formula; space group; case; measured; method; remark; result
Ge13Si; R3m; -3% biaxial strain in the (10-10) plane; -; r²SCAN; -; volume 21.6 Å³ per atom
GaInNAs; Cm; -; -; GGA-PBE; doubtful: it includes the strain energy of another functional's geometry; ΔH_f 0.01 eV atom⁻¹
Ga4AgAu; Pmn2_1; -; -; GGA-PBEsol; -; "unit-cell edge length a 3.565 Å; unit-cell edge length b 7.005 Å; cell length c 8.448 Å; mass density 9.190 g/cm3; average nearest-neighbor distance 2.644 Å; shortest bond length from Au to its first coordination sphere 2.578 Å"
manganese sulfide (MnS); Fm-3m; -; ordered moment = 4.54 μB (for Mn, at 4.2 K, by neutron diffraction); r²SCAN; not the ground state; "D(E) averaged from about 0.2 eV below to about 0.2 eV above E_F 0.110 states/eV per atom; electron spin polarization in an energy window around E_F 26.86 %; maximum site-projected spin moment 4.456 Bohr magnetons"
CdPbCs2Br6; Pmm2; on the lattice of Cs2PbZnBr6; -; GGA-PBE; -; theoretical band gap 2.07 eV
AgCs2PBr6; P4/mmm; -; -; r²SCAN; -; ΔH_f -1.16 eV atom⁻¹
AlB2-type chromium diboride; P6/mmm; -; -; GGA-PBEsol; not the ground state; net spin moment 0.16 Bohr magnetons per atom
SnSiS2Se2; -; 2D sheet, -1.2% biaxial strain in its plane; -; GGA-PBEsol; doubtful: the gap is so narrow that the bands may be crossed or inverted; theoretical band gap 0.06 eV